Q: What does r2SCAN give for a nanosheet of ZrSeTe?
A: The workfunction is 4.91 eV.

Task: estimate the r2SCAN result for the LaNi2Ge2 (100) surface (I4/mmm, No. 139) (slab thickness = 6.2 Å).
Answer: workfunction 3.84 eV

Q: What does PBEsol give for the Fe (111) surface (Fm-3m, No. 225) (slab thickness = 7.9 Å) (remark: doubtful)?
A: The workfunction is 5.25 eV.
In the lab, Fe (Im-3m) shows a work function of 4.81 eV ((111) face).

Q: What does PBEsol give for a sheet of MnAsS3 (remark: not the ground state)?
A: The workfunction is 5.15 eV.

Task: estimate the r2SCAN result for a thin film exposing the (110) face of TiAl (approximately 8 Å thick, {100} in cubic notation, with platinum replacing the outermost aluminum) (remark: doubtful).
Answer: workfunction 3.92 eV

Q: What does revPBE give for the (10-10) surface of CoAl (R-3m) (3.9 Å film)?
A: The workfunction is 3.93 eV.

Q: What does LDA give for a nanosheet of 1T-VTe2 (thickness of 2 layers) (remark: doubtful)?
A: The workfunction is 4.91 eV.
In experiments on VTe2 (P-3m1), the work function is 4.7 eV (film, 1 layer, (001) face, 300 K, synchrotron photoemission).

Q: What does PBEsol give for the Ag2Ni3Sn2 (010) surface (Cm, No. 8) (slab thickness = 10.0 Å)?
A: The workfunction is 4.56 eV.

Q: What does PBE give for the γ-ZrH (101) surface (slab thickness = 8.2 Å)?
A: The workfunction is 3.89 eV.

Task: estimate the LDA result for a nanosheet of MoReSe4 (Pmma, No. 51) (thickness of 2 layers).
Answer: workfunction 4.48 eV

Task: estimate the r²SCAN+rVV10 result for a nanosheet of CdI2-type FeI2 (layer count 1) (remark: not the ground state).
Answer: workfunction 5.00 eV

Q: What does PBE give for the (010) surface of Fe5Ni (Cmmm) (12.1 Å film)?
A: The workfunction is 4.73 eV.

Task: estimate the PBE+SOC result for the body-centered tetragonal Sn (001) surface (I4/mmm, No. 139) (slab thickness = 10.5 Å).
Answer: workfunction 3.85 eV
Experimentally, Sn (phase not stated) has a work function of 4.42 eV (polycrystal, not well substantiated, contact potential difference).

Task: estimate the PBEsol result for the SrCu2Sb2 (110) surface (P4/nmm, No. 129) (slab thickness = 9.0 Å).
Answer: workfunction 4.06 eV

Task: estimate the LDA result for the CaB6 (110) surface (Pm-3m, No. 221) (slab thickness = 11.7 Å).
Answer: workfunction 5.24 eV
In experiments on CaB6 (Pm-3m), the work function is 2.86 eV (thermionic emitter).

Task: estimate the PBE+D3(BJ) result for a nanosheet of MoVS4 (Pmma, No. 51) (thickness of 3 layers).
Answer: workfunction 5.98 eV

Task: estimate the PBE result for the RuIr (11-20) surface (P-6m2, No. 187) (slab thickness = 9.6 Å).
Answer: workfunction 4.73 eV

Task: estimate the PBEsol result for the MgIn2N2 (11-20) surface (R-3m, No. 166) (slab thickness = 10.0 Å) (remark: doubtful).
Answer: workfunction 4.02 eV

Q: What does rev-vdW-DF2 give for the (110) surface of TaC (F-43m) (8.5 Å film)?
A: The workfunction is 4.40 eV.
In the lab, TaC (Fm-3m) shows a work function of 3.8 eV.

Q: What does PBE give for the tetragonal WSi2 (001) surface (slab thickness = 3.9 Å)?
A: The workfunction is 4.48 eV.
As measured, WSi2 (I4/mmm) has a work function of 4.7 eV (approximate mid-value of reported values).

Q: What does PBE give for the L12 FePd3 (111) surface (slab thickness = 9.0 Å)?
A: The workfunction is 4.96 eV.

Q: What does PBEsol give for the NiCuAl2 (110) surface (P4/mmm, No. 123) (slab thickness = 8.2 Å)?
A: The workfunction is 4.54 eV.

Task: estimate the PBEsol result for the MoN (10-10) surface (P63/mmc, No. 194) (slab thickness = 12.3 Å).
Answer: workfunction 4.87 eV
As measured, MoN (phase not stated) has a work function of 5.33 eV (capacitor top electrode material).

Q: What does WC give for the Ba2Ni5Ge4 (100) surface (C2/m, No. 12) (slab thickness = 16.2 Å)?
A: The workfunction is 2.49 eV.